First-principles data

Formula & Symmetry & System & Theory & Volume per atom [Å^3/atom] & experiment \\
\hline
MgBaSbH & P3m1, trigonal & - & GGA-PBEsol & 24.4 & - \\
AlTlS$_2$ & I4/mcm, tetragonal & - & AM05 & 24.7 & - \\
CuBS2 & I-42d & - & r2SCAN+D4 & 13.9 & - \\
Ga4Se3S & P63mc & -2.4% biaxial strain in the (0001) plane & rVV10 & 24.0 & - \\
AuSiAs & R3m, rhombohedral & - & r²SCAN & 22.6 & - \\
B2 iron monosilicide & - & - & rVV10 & 10.6 & - \\
ScBN2 & R3m & - & r²SCAN & 9.9 & - \\
Zn$_3$BeSeTe$_3$ & Pmm2, orthorhombic & - & optB88-vdW & 26.0 & - \\
RuTaBaAs$_2$ & I-4m2, tetragonal & - & r²SCAN & 22.4 & - \\
InCu$_2$LaO$_4$ & P-3m1, trigonal & -1.5% biaxial strain in the (0001) plane & HSE & 15.7 & - \\
SnNb$_8$ & Fmmm, orthorhombic & - & SevenNet-l3i5 (machine-learned potential) & 18.7 & - \\
Zn2STe & P3m1 & -1.2% biaxial strain in the (11-20) plane & PET-OMat-S (machine-learned potential) & 24.4 & - \\
WNbCSn & P-6m2, hexagonal & - & PET-MAD-S 1.6 (machine-learned potential) & 15.2 & - \\
Ga$_4$HgP$_4$Se & R3m, rhombohedral & +1.5% biaxial strain in the (0001) plane & MS0 & 22.2 & - \\
ScSb$_3$Se$_4$TeS & Pm, monoclinic & - & r2SCAN+D3(BJ) & 27.0 & - \\
K2NiF4-type MgRb$_2$F$_4$ & I4/mmm, tetragonal & +3% uniaxial strain along [100] & vdW-DF3-opt2 & 16.5 & - \\
Cs$_3$F$_2$Cl & P-3m1, trigonal & - & r²SCAN & 31.5 & - \\
barium metaniobate & C2/m, monoclinic & - & MACE-MPA-0 (machine-learned potential) & 16.4 & BaNb2O6 (P21/c): volume 13.86 Å³/atom (diffraction) \\
YPt3P & P4mm & - & TM & 17.1 & - \\
HgCd$_2$Te$_3$ & P-4m2, tetragonal & - & PET-OMat-S (machine-learned potential) & 36.6 & - \\
GaAl2P2As & P3m1 & at 2 GPa & GGA-PBEsol & 20.7 & - \\
A15 AuTa$_3$ & - & +0.5% biaxial strain in the (001) plane & EAM (force field) & 19.1 & unstrained AuTa3 (Pm-3n): volume 17.78 Å³/atom (diffraction) \\
WO3 & P21/c & - & PET-MAD-S 1.6 (machine-learned potential) & 13.3 & WO3 (P4/nmm): volume 13.83 Å³/atom (diffraction) \\
MgCu2SiO3Se & Cm & - & GGA-PBEsol & 14.0 & - \\
sinoite (disilicon dinitride oxide) & - & - & PET-OMAD-S (machine-learned potential) & 12.0 & volume 11.81 Å³/atom (diffraction) \\
NiMg & P4/mmm, tetragonal & - & MS2 & 13.5 & - \\
Pb$_3$Pt$_5$ & Cmmm, orthorhombic & - & r²SCAN & 19.0 & - \\
α-yttrium dicarbide & - & +1% biaxial strain in the (001) plane & HISS & 14.1 & unstrained YC2 (I4/mmm): volume 13.95 Å³/atom (diffraction) \\
MgCa$_2$PAs & Cmc2$_1$, orthorhombic & +2.4% biaxial strain in the (010) plane & DFT-LDA & 23.8 & - \\
AlB2-type Ga$_2$Ba & - & - & vdW-DF2 & 32.6 & - \\
Hg$_3$Cd$_2$STe$_4$ & Cm, monoclinic & - & PBEsol0+SOC & 31.6 & - \\
Al$_4$ScSb$_2$P$_3$ & P1, triclinic & - & DFT-LDA & 23.8 & - \\